Computed values

At the DFT (r2SCAN) level, RbDyW2O8 [P-3m1] shows a mh (∥ ab) of 3.9 m_0 and a hole effective mass along c of 4.6 m_0.
According to DFT (r2SCAN), Tl2Ni3S4 [Fmmm] has an effective mass of holes in the b direction of 2.0 m_0 and an a-axis hole effective mass of 2.1 m_0.
According to r2SCAN+U, MgCrV(PO4)2F2 [P-1] has a hole mass mh at 6° off the b-axis of 4.4 m_0 and a hole mass along an axis tilted 15° from [111] of 8.0 m_0.
At the r2SCAN+U level, V3(PO4)2 [P2_1/c] shows a hole mass along an axis tilted 26° from [101] of 10 m_0 and a hole mass along an axis tilted 9° from [10−1] of 23 m_0.
According to r2SCAN+U, AgCrF6 [P-1] has a mh* (5° from b*) of 4.3 m_0, a hole effective mass at 6° from the a axis of 6.5 m_0 and a hole eff. mass (5° from c) of 8.6 m_0.
According to DFT (r2SCAN), Na5PS4F2 [Amm2] has an effective mass of holes in the b direction of 0.82 m_0, a hole effective mass along c of 5.0 m_0 and an a-axis hole effective mass of 8.7 m_0.
According to r2SCAN+rVV10, Te [P63mc] has a mh (∥ ab) of 0.46 m_0 and a hole effective mass along c of 0.20 m_0. When Te (P3121) is measured, the hole mass is 0.22 m_e (along c). When Te (trigonal, P3121) is measured, the hole mass is 0.114 m_e (in the basal plane).
At the r2SCAN+rVV10 level, FrGdHgS3 [Cmcm] shows an a-axis hole effective mass of 0.70 m_0, a hole effective mass along c of 1.9 m_0 and an effective mass of holes in the b direction of 4.1 m_0.